spinel V$_2$LiO$_4$ / PET-OMat-S (machine-learned potential) / volume 10.7 Å³ per atom [observed: volume 10.00 Å³/atom (295 K, diffraction)]
CdTe / PBE+D3(BJ) / volume 34.7 Å³ per atom [observed: volume 34.01 Å³/atom (diffraction)]
Cr$_2$O$_3$S$_3$ (C2/m), at the lattice parameters of Mo$_2$O$_3$S$_3$ / GGA-PBEsol (remark: doubtful) / calculated band gap 0.00 eV
ordered Zr$_{0.25}$Ti$_{0.75}$Se$_2$ (P-4m2), (100)-plane biaxial strain: +2% / rev-vdW-DF2 / density of states within about 0.4 eV of the Fermi level 0.415 states/eV per atom
TiSi$_2$N$_4$ (R3m) / r2SCAN+rVV10 / hole mass (harmonic mean over directions) 0.967 m_e
GaAs, (001)-plane biaxial strain: +2% / DFT-LDA / volume 22.7 Å³ per atom [observed: unstrained GaAs (F-43m): volume 22.59 Å³/atom (diffraction)]
ordered PbHf$_{0.5}$Ti$_{0.5}$O$_3$ (Amm2) / PW91 (remark: doubtful) / mean electron effective mass 1.15 electron masses
Al₂LuO₆Y (P3m1, No. 156) / GGA-PBEsol / mean electron effective mass 0.37 electron masses
SnZr$_3$S$_8$, atomically thin sheet / HSEsol / calculated band gap 0.77 eV
Sn$_3$S$_2$Te (P-3m1) / DFT-LDA / calculated band gap 0.00 eV
VPtRu$_3$Si$_5$ (P4mm) / MACE-MPA-0 (machine-learned potential) / volume 12.9 Å³ per atom
B2 CoAl (Pm-3m) / DFT-LDA (remark: without LO-TO splitting) / highest zone-center phonon frequency 346 cm⁻¹
PbZrSn$_2$O$_6$ (Fm-3m) / MACE-MPA-0 (machine-learned potential) (remark: without LO-TO splitting) / highest zone-center phonon frequency 781 cm⁻¹
MnB$_2$ (P6/mmm), (0001)-plane biaxial strain: +1.5% / GGA-PBEsol / lattice constant a 3.032 Å / lattice constant c 2.854 Å / density 5.594 g/cm³ / mean distance to the nearest neighbour 1.920 Å / shortest distance from Mn to its first shell of neighbours 2.259 Å / longest distance from Mn to its first shell of neighbours 2.259 Å [observed: unstrained MnB2 (P6/mmm): a = 3.005, c = 3.038 Å (diffraction), density 5.3 g/cm³]
SnSe, atomically thin sheet / HSE06 hybrid DFT (remark: doubtful) / electron affinity 3.79 eV
Cd$_3$F$_2$Br$_2$Cl$_2$ (Fmmm), ε_[010] = +1%, uniaxial / optB86b-vdW / calculated smallest direct gap 2.169 eV
Ga$_3$In$_4$N$_6$As (R3m) / GGA-PBEsol (remark: doubtful) / density of states within about 0.4 eV of the Fermi level 0.142 states/eV per atom
SiO$_2$ (I4$_1$/amd) / r2SCAN meta-GGA / energy relative to the P3221 structure 213.4 meV/atom
YNbO4 (P2/c), started as Pc / LAK (remark: doubtful: it includes the strain energy of another functional's geometry) / formation energy -3.46 eV per atom
ordered Rb$_{0.5}$K$_{0.5}$H (P4/mmm) / r2SCAN meta-GGA / hole mass (harmonic mean over directions) 1.019 m_e
KO$_3$Cl (R3m), at the lattice parameters of KO$_3$Br / r2SCAN meta-GGA / hole mass (harmonic mean over directions) 5.168 m_e
Sb₂SSeTe (R3m, rhombohedral), -2.25% (0001) biaxial strain, out-of-plane dimension fixed / PET-MAD-S 1.6+D3(BJ) (machine-learned potential) (remark: without LO-TO splitting) / highest zone-center phonon frequency 216 cm⁻¹
ferroelectric NaNO$_2$, under +1.5% shear between [001] and [100] / PET-MAD-S 1.6 (machine-learned potential) (remark: without LO-TO splitting) / highest zone-center phonon frequency 1329 cm⁻¹ [observed: unstrained NaNO2 (ferroelectric, Imm2): highest zone-centre phonon 1320 cm⁻¹ (298 K, A1 internal mode nu1, only TO modes listed)]
Ta$_2$O$_5$ (Pmm2), ε_[010] = +1.6%, uniaxial / PET-OMat-S+D3(BJ) (machine-learned potential) / volume 12.7 Å³ per atom [observed: unstrained Ta2O5 (Pmmm): volume 12.73 Å³/atom (diffraction)]